DFT results

optB86b-vdW run on Ba5(BO3)3F in No. 62 finished: unit-cell edge length a = 7.578 Å, b-axis lattice constant = 14.747 Å, cell parameter along the c axis = 10.295 Å; vs experiment: a = 7.608, b = 14.83, c = 10.287 Å (orthorhombic, Sr5(BO3)3F type, Pnma setting, X-ray diffraction, on the paper's own axes)
r2SCAN+rVV10 run on Tl2CeP2S7 in No. 14 finished: unit-cell edge length a = 9.219 Å, b-axis lattice constant = 6.714 Å, cell parameter along the c axis = 20.460 Å, interaxial angle β = 107.95 deg
vdW-DF-cx run on GdPt in Pnma finished: unit-cell edge length a = 7.050 Å, b-axis lattice constant = 4.484 Å, cell parameter along the c axis = 5.571 Å; vs experiment: a = 7.164, b = 4.458, c = 5.574 Å (diffraction, on the paper's own axes)
BEEF-vdW run on hexaindium heptasulfide in No. 11 finished: unit-cell edge length a = 9.329 Å, b-axis lattice constant = 3.972 Å, cell parameter along the c axis = 17.724 Å, interaxial angle β = 102.34 deg; vs experiment: a = 9.09, b = 3.887 Å (crystal structure determination, on the paper's own axes)
rVV10 run on Mn2ZnAs2 in P-3m1 finished: unit-cell edge length a = 3.896 Å, cell parameter along the c axis = 6.951 Å; vs experiment: a = 4.099, c = 6.572 Å (diffraction)
optB86b-vdW run on strontium hydroxide in No. 62 finished: unit-cell edge length a = 9.833 Å, b-axis lattice constant = 3.901 Å, cell parameter along the c axis = 6.020 Å
vdW-DF-cx run on full-Heusler Ni2HfSn in Fm-3m finished: unit-cell edge length a = 6.207 Å; vs experiment: a = 6.24 Å (diffraction)
OFR2 run on GaNb4S8 in No. 216 finished: unit-cell edge length a = 9.971 Å; vs experiment: a = 10.02 Å (X-ray diffraction)
DFT (PBE) run on niobium pentafluoride in No. 12 (remark: it relaxed far from the starting structure) finished: unit-cell edge length a = 10.455 Å, b-axis lattice constant = 15.333 Å, cell parameter along the c axis = 5.954 Å, interaxial angle β = 91.01 deg; vs experiment: a = 9.486, b = 14.297, c = 4.989 Å (single crystal, 100 K, single-crystal XRD, on the paper's own axes)
hybrid DFT (HSE06) run on Ni2HfGa in No. 225 finished: unit-cell edge length a = 6.041 Å; vs experiment: a = 6.045 Å (diffraction)
DFT (PBE) run on neodymium(III) telluride in No. 62 finished: unit-cell edge length a = 12.369 Å, b-axis lattice constant = 4.437 Å, cell parameter along the c axis = 12.018 Å; vs experiment: a = 12.186, b = 4.387, c = 11.869 Å (153 K, diffraction, on the paper's own axes)
SCAN run on CrF2 in P21/c finished: unit-cell edge length a = 3.602 Å, b-axis lattice constant = 4.624 Å, cell parameter along the c axis = 5.492 Å, interaxial angle β = 121.90 deg; vs experiment: a = 3.505 Å (diffraction cell quoted from ICSD 31827, on the paper's own axes)
PBE+D3 run on montebrasite (LiAl(PO4)(OH)) finished: unit-cell edge length a = 5.032 Å, b-axis lattice constant = 5.216 Å, cell parameter along the c axis = 7.044 Å, angle between the b and c axes = 106.52 deg, interaxial angle β = 109.16 deg, γ = 98.10 deg; vs experiment: a = 5.18, b = 7.15, c = 5.04 Å (triclinic montebrasite, structure determination from earlier work, on the paper's own axes)
MS2 run on LaRu4Sb12 in Im-3 finished: unit-cell edge length a = 9.295 Å; vs experiment: a = 9.278 Å (filled skutterudite, high-pressure synthesis)
DFT (PBE) run on Ce6Si4S17 in No. 2 finished: unit-cell edge length a = 8.994 Å, b-axis lattice constant = 10.092 Å, cell parameter along the c axis = 14.437 Å, angle between the b and c axes = 82.21 deg, interaxial angle β = 86.43 deg, γ = 89.31 deg
HSE06+D3 run on Heusler Rh2MnSn in No. 225 finished: unit-cell edge length a = 6.177 Å; vs experiment: a = 6.252 Å (L21, 298 K)